When ordered WSTe₀.₇₅Se₀.₂₅ [#8] (uniaxially strained by -2.4% along [010]) is calculated with r2SCAN+D3(BJ), the a-axis lattice constant is 27.18 angstrom, the unit cell dimension b is 3.229 angstrom, the unit cell dimension c is 5.752 angstrom, the ρ is 8.921 g/cm3, the mean nearest-neighbour distance is 2.511 angstrom and the shortest W–neighbor distance in the first coordination shell is 2.422 angstrom.

When NbWCo₁₀ [#149] (at p = 1.5 GPa) is calculated with r²SCAN, the a-axis lattice constant is 4.392 angstrom, the unit cell dimension c is 8.268 angstrom, the ρ is 10.41 g/cm3, the mean nearest-neighbour distance is 2.491 angstrom, the shortest Co–neighbor distance in the first coordination shell is 2.459 angstrom and the distance from cobalt to the furthest atom in its first coordination sphere is 2.602 angstrom.

When ordered In₀.₅Al₀.₂₅Ga₀.₂₅S [#5] (at p = 2 GPa) is calculated with PBEsol, the a-axis lattice constant is 9.666 angstrom, the unit cell dimension b is 7.636 angstrom, the unit cell dimension c is 5.924 angstrom, the ρ is 4.406 g/cm3, the mean nearest-neighbour distance is 2.445 angstrom and the shortest Al–neighbor distance in the first coordination shell is 2.261 angstrom.

When Y2WMoGe2C [Cm] (-3% uniaxial strain along [001]) is calculated with r²SCAN, the a-axis lattice constant is 10.93 angstrom, the unit cell dimension b is 3.918 angstrom, the unit cell dimension c is 6.947 angstrom, the ρ is 8.161 g/cm3, the mean nearest-neighbour distance is 2.346 angstrom and the shortest Ge–neighbor distance in the first coordination shell is 2.583 angstrom.

We ran r2SCAN+rVV10 on C₅Cl₃MnO₅Sn [#14] (+2% (001) biaxial strain) and found that its a-axis lattice constant is 14.07 angstrom, its unit cell dimension b is 13.19 angstrom, its unit cell dimension c is 12.65 angstrom, its ρ is 2.394 g/cm3, its mean nearest-neighbour distance is 1.507 angstrom and its shortest Mn–neighbor distance in the first coordination shell is 1.820 angstrom. In experiments on C5Cl3MnO5Sn (P21/c), a = 14.1, b = 13.38, c = 13.27 Å (crystal structure determination, on the paper's own axes).

We ran r²SCAN on Pd7Pb [Fm-3m] (at 6 GPa) and found that its a-axis lattice constant is 7.887 angstrom, its ρ is 12.89 g/cm3, its mean nearest-neighbour distance is 2.789 angstrom, its shortest Pb–neighbor distance in the first coordination shell is 2.789 angstrom, its distance from lead to the furthest atom in its first coordination sphere is 2.789 angstrom and its volumetric strain is -3.279 %.

When SrAg₂GeO₄ [#23] is calculated with r²SCAN, the a-axis lattice constant is 5.974 angstrom, the unit cell dimension b is 6.029 angstrom, the unit cell dimension c is 6.536 angstrom, the ρ is 6.207 g/cm3 and the mean nearest-neighbour distance is 2.002 angstrom.

When Pb₃SnS₂Se₂ [#25] (uniaxially strained by +1% along [100]) is calculated with HSE06, the a-axis lattice constant is 4.295 angstrom, the unit cell dimension b is 6.046 angstrom, the unit cell dimension c is 8.544 angstrom, the ρ is 7.204 g/cm3, the mean nearest-neighbour distance is 2.937 angstrom and the shortest Pb–neighbor distance in the first coordination shell is 2.956 angstrom.

When CrTi₂HfN₄ [#160] (at p = 4 GPa) is calculated with PBEsol, the a-axis lattice constant is 3.030 angstrom, the unit cell dimension c is 28.60 angstrom, the ρ is 8.372 g/cm3, the mean nearest-neighbour distance is 2.100 angstrom, the shortest Ti–neighbor distance in the first coordination shell is 2.105 angstrom and the distance from titanium to the furthest atom in its first coordination sphere is 2.127 angstrom.

When HfTa₃Nb₄ [#65] is calculated with r²SCAN, the a-axis lattice constant is 6.660 angstrom, the unit cell dimension b is 13.31 angstrom, the unit cell dimension c is 3.340 angstrom, the ρ is 12.26 g/cm3 and the mean nearest-neighbour distance is 2.859 angstrom.

We ran r²SCAN on LaCoH₅ [#71] (at p = 2 GPa) and found that its a-axis lattice constant is 3.786 angstrom, its unit cell dimension b is 4.790 angstrom, its unit cell dimension c is 6.657 angstrom, its ρ is 5.581 g/cm3, its mean nearest-neighbour distance is 1.712 angstrom and its shortest H–neighbor distance in the first coordination shell is 1.539 angstrom.

We ran HSE06 on ordered Cd₀.₁₂₅Hg₀.₃₇₅Mg₀.₅S₀.₂₅Se₀.₇₅ [#8] (uniaxially strained by +2% along [010]) and found that its a-axis lattice constant is 28.35 angstrom, its unit cell dimension b is 4.338 angstrom, its unit cell dimension c is 7.294 angstrom, its ρ is 5.170 g/cm3, its mean nearest-neighbour distance is 2.566 angstrom and its shortest S–neighbor distance in the first coordination shell is 2.453 angstrom.

We ran r2SCAN+D3(BJ) on TiPt₂S₅Se [#8] (uniaxially strained by +1.5% along [100]) and found that its a-axis lattice constant is 12.98 angstrom, its unit cell dimension b is 3.521 angstrom, its unit cell dimension c is 7.955 angstrom, its ρ is 6.396 g/cm3, its mean nearest-neighbour distance is 2.381 angstrom and its shortest Ti–neighbor distance in the first coordination shell is 2.338 angstrom.

When Ta₈NiC₄S₈ [#166] (-0.5% (0001) biaxial strain) is calculated with PBEsol, the a-axis lattice constant is 6.491 angstrom, the unit cell dimension c is 25.19 angstrom, the ρ is 9.814 g/cm3, the mean nearest-neighbour distance is 2.278 angstrom, the shortest S–neighbor distance in the first coordination shell is 2.345 angstrom and the distance from sulfur to the furthest atom in its first coordination sphere is 2.515 angstrom.

When TiTaCo4Pt2 [Pmm2] is calculated with PBEsol, the a-axis lattice constant is 3.733 angstrom, the unit cell dimension b is 3.767 angstrom, the unit cell dimension c is 7.214 angstrom, the ρ is 13.99 g/cm3 and the mean nearest-neighbour distance is 2.540 angstrom.

We ran r²SCAN on Hf₂Nb₂WC₅ [#160] (at p = 3 GPa) and found that its a-axis lattice constant is 3.182 angstrom, its unit cell dimension c is 77.88 angstrom, its ρ is 11.48 g/cm3, its mean nearest-neighbour distance is 2.235 angstrom, its shortest Nb–neighbor distance in the first coordination shell is 2.221 angstrom and its distance from niobium to the furthest atom in its first coordination sphere is 2.263 angstrom.

When C₈H₁₀N₁₄O₄ [#2] is calculated with HSE06+D3, the a-axis lattice constant is 5.376 angstrom, the unit cell dimension b is 6.866 angstrom, the unit cell dimension c is 10.48 angstrom, the ρ is 1.696 g/cm3, the mean nearest-neighbour distance is 1.176 angstrom and the shortest H–neighbor distance in the first coordination shell is 1.016 angstrom.

When LaIrSbO₆ [#149] is calculated with r²SCAN, the a-axis lattice constant is 5.304 angstrom, the unit cell dimension c is 5.164 angstrom, the ρ is 7.244 g/cm3 and the mean nearest-neighbour distance is 2.055 angstrom.

When CaSb₂RuO₆ [#146] (uniaxially strained by -3% along [0001]) is calculated with PBEsol, the a-axis lattice constant is 5.785 angstrom, the unit cell dimension c is 14.14 angstrom, the ρ is 5.844 g/cm3, the mean nearest-neighbour distance is 2.047 angstrom, the shortest Ca–neighbor distance in the first coordination shell is 2.193 angstrom and the distance from calcium to the furthest atom in its first coordination sphere is 2.391 angstrom.

When PtTl2F6 [P-3m1] (+3% uniaxial strain along [1-100]) is calculated with r²SCAN, the a-axis lattice constant is 6.075 angstrom, the unit cell dimension c is 4.685 angstrom, the ρ is 8.129 g/cm3, the mean nearest-neighbour distance is 2.164 angstrom, the shortest Tl–neighbor distance in the first coordination shell is 2.876 angstrom and the distance from thallium to the furthest atom in its first coordination sphere is 3.079 angstrom.

When Rb5AgAs2 [R-3m] is calculated with PBEsol, the a-axis lattice constant is 5.922 angstrom, the unit cell dimension c is 27.87 angstrom, the ρ is 4.032 g/cm3 and the mean nearest-neighbour distance is 3.162 angstrom.

We ran PBEsol on FeCu₂ [#69] (-0.75% (001) biaxial strain) (remark: not the ground state) and found that its a-axis lattice constant is 3.454 angstrom, its unit cell dimension b is 3.492 angstrom, its unit cell dimension c is 11.12 angstrom, its ρ is 9.063 g/cm3, its mean nearest-neighbour distance is 2.456 angstrom and its shortest Cu–neighbor distance in the first coordination shell is 2.456 angstrom.

We ran r²SCAN on Sc₇Ni₂Te₂ [#44] (uniaxially strained by +3% along [100]) and found that its a-axis lattice constant is 3.781 angstrom, its unit cell dimension b is 14.23 angstrom, its unit cell dimension c is 8.899 angstrom, its ρ is 4.766 g/cm3, its mean nearest-neighbour distance is 2.729 angstrom and its shortest Ni–neighbor distance in the first coordination shell is 2.601 angstrom.

When ZrPd₂Si₃ [#139] is calculated with r²SCAN, the a-axis lattice constant is 3.975 angstrom, the unit cell dimension c is 24.58 angstrom, the ρ is 6.640 g/cm3 and the mean nearest-neighbour distance is 2.463 angstrom.